DFT results

| Compound | Space group | System | Method | Calculated E_g^dir [eV] | experimental value |
|---|---|---|---|---|---|
| TiZrS4 | P3m1, No. 156 | under uniaxial strain of +0.75% in the [11-20] direction | HSE06 hybrid DFT | 1.134 | - |
| Cs2PbZnBr6 | Pmm2, No. 25 | at 1 GPa | HSE06@PBE | 2.381 | - |
| MgZn2O3 | Cm | Cm order with 44% unlike pairs | HSE06@PBE | 3.276 | MgZn2O3 (alloy, P63mc): band gap 3.99 eV (film, optical transmission) |
| NaAgLi2H8N4 | C2, No. 5 | - | HSE06@PBE | 4.117 | - |
| CdZnS2 | P3m1, No. 156 | - | HSE06@PBE | 2.286 | - |
| Au2BiScO4 | P-3m1, No. 164 | under biaxial strain of +1.5% in the (0001) plane | HSE06 hybrid DFT | 3.146 | - |
| Ca2TiSnO6 | P4/mmm, No. 123 | constrained to the Pb2TiSnO6 lattice | AM05 | 2.368 | - |
| ReO3-type tungsten(VI) oxide | - | under biaxial strain of -1% in the (001) plane | DFT (PBEsol) | 1.577 | unstrained WO3 (P21/c): smallest direct gap 3.5 eV (direct optical gap, photoelectrochemical) |